When PrPdZn4 [P-6m2] is calculated with r2SCAN meta-GGA, the atomic volume is 18 Å^3/atom.

We ran r2SCAN+rVV10 on ClF2KSn [No. 11] and found that its atomic volume is 23 Å^3/atom.

We ran r2SCAN meta-GGA on Br4In3Tl [No. 59] and found that its DOS effective mass of electrons mde is 0.46 m0, its electron effective mass in the lightest direction is 0.18 m0, its largest principal value of the conduction-band effective mass tensor is 0.53 m0, its energy separation to the next conduction band at the CBM is 0.50 eV, its density of states effective mass of holes mdh is 0.84 m0 and its hole effective mass in the lightest direction is 0.17 m0.

We ran r2SCAN meta-GGA on CdRb2Se4Ti [No. 70] and found that its net magnetic moment μ is 0.0 μB per atom.

When Ag2BaS2 [No. 164] is calculated with r2SCAN meta-GGA, the effective hole mass mh* along the direction of largest mass is 1.29 m0, the splitting between the top two valence bands at the VBM is 0.00 eV, the minimum energy separation to the next conduction band for states near the CBM is 1.62 eV and the smallest energy separation to the next band among states near the valence band maximum is 0.00 eV.

We ran r2SCAN+rVV10 on BrCr2ISe2 [No. 40] and found that its maximum local magnetic moment is 2.96 μB, its saturation magnetization is 0.47 T and its energy of the lowest non-ferromagnetic order relative to the ferromagnetic state is 4 meV per magnetic atom.

When Hg2AlF5·2H2O [I4cm] is calculated with r2SCAN+rVV10, the net magnetic moment μ is 0.0 μB per atom.

When MoO7Se2 [No. 1] is calculated with r2SCAN+rVV10, the density is 4.31 g/cm³ and the atomization energy per atom is 4.38 eV/atom.

Measurements on Sc2Ni2Sn (P4/mbm) find a volume of 17.00 Å³/atom (diffraction). We ran r2SCAN meta-GGA on Sc2Ni2Sn [P4/mbm] and found that its atomic volume is 17 Å^3/atom.

As measured, LiAlO2 (P41212) has a formation enthalpy of -1190 kJ/mol, or -3.08 eV/atom (298 K, Kubaschewski's thermochemical tables). When orthorhombic beta-lithium aluminium oxide is calculated with r2SCAN meta-GGA, the formation energy from the elements is -3.0 eV/atom.

We ran at 0 K, r2SCAN+rVV10 on Ag2GeS3 [No. 36] and found that its largest component of the clamped Pockels tensor is 4.72 pm/V, its constant-strain EO figure of merit n³r in the most favorable direction is 100.0 pm/V and its maximum clamped EO figure of merit n³r/εr (εr in the field direction) is 9.55 pm/V.

When AcF6Li2Rb [No. 123] is calculated with r2SCAN meta-GGA, the low-frequency dielectric constant is 13.

We ran r2SCAN meta-GGA on AsCaLi [No. 62] and found that its average electron effective mass is 0.63 m0.

When CsRbO2 [Pmmn] is calculated with GW (G0W0 from r2SCAN), the calculated band-gap energy is 4.0 eV.

When SSnTh [No. 139] is calculated with r2SCAN meta-GGA, the density is 8.51 g/cm³, the atomization energy per atom is 5.55 eV/atom and the N(EF) is 0.397 per eV per atom.

When I2Na5S4Sb [No. 38] is calculated with r2SCAN+rVV10, the calculated band-gap energy is 2.0 eV.

We ran G0W0 from r2SCAN (with r2SCAN's spin-orbit coupling added) on AuCsTe [No. 51] and found that its calculated spin-orbit-corrected G0W0 minimum direct gap is 2.25 eV and its calculated energy difference between the lowest direct and fundamental quasiparticle gaps (G₀W₀ including spin–orbit coupling) is 0.00 eV.

When AuGe2In3Yb3 [No. 189] is calculated with PBEsol, quasi-harmonic to first order, the DFT-PBEsol average linear TEC in the range 300–1000 K is 17.6 10⁻⁶/K, the αL (directional mean, 300 K, PBEsol) is 17.1 10⁻⁶/K, the mode-averaged Grüneisen parameter at room temperature calculated with the PBEsol functional is 1.80 and the (∂P/∂T)_V at room temperature from PBEsol is 3.34 MPa/K.

Experimentally, Zr(HPO4)2 (α) has a density of 2.62 g/cm³. When Zr(HPO4)2 (zirconium bis(monohydrogen orthophosphate)) [No. 110] is calculated with r2SCAN meta-GGA, the density is 2.71 g/cm³, the E_hull (compound itself excluded from the hull) is 2 meV per atom and the atomization energy per atom is 5.51 eV/atom.

We ran Boltzmann equation in r2SCAN on Li2WO4 [R-3] (temperature: 300) and found that its average κL (r2SCAN, 300 K) is 3.4 W m⁻¹ K⁻¹, its κ_lat along the lowest-conductivity axis (T = 300 K, BTE, r²SCAN) is 3.08 W m⁻¹ K⁻¹, its anisotropy factor κ_lat(max)/κ_lat(min) at room temperature from the BTE with the r2SCAN meta-GGA is 1.28, its mean relative phonon linewidth at room temperature (BTE, r2SCAN) is 2.1 % and its ratio of coherence conductivity κc to total lattice thermal conductivity κL at room temperature (BTE with the r2SCAN functional) is 12 %.

When Au4Hf [No. 11] is calculated with r2SCAN meta-GGA, the density is 18.05 g/cm³, the E_hull (compound itself excluded from the hull) is -23 meV per atom, the atomization energy per atom is 4.43 eV/atom and the N(EF) is 0.28 per eV per atom.

We ran phonons at Γ and the response to a field (r2SCAN+rVV10) on InNaSe2 [No. 166] (temperature: 600, carriers: electrons, doping: 19) and found that its total (electronic + ionic) dielectric constant passed to AMSET is 15.3 and its effective polar optical phonon energy is 27 meV.

We ran r2SCAN+U+rVV10 on Br6CdMn2 [No. 162] and found that its formation energy from the elements is -1.2 eV/atom.

We ran HSE06 hybrid DFT on Ca2KO4Y [No. 65] and found that its calculated Eg^dir is 5.31 eV.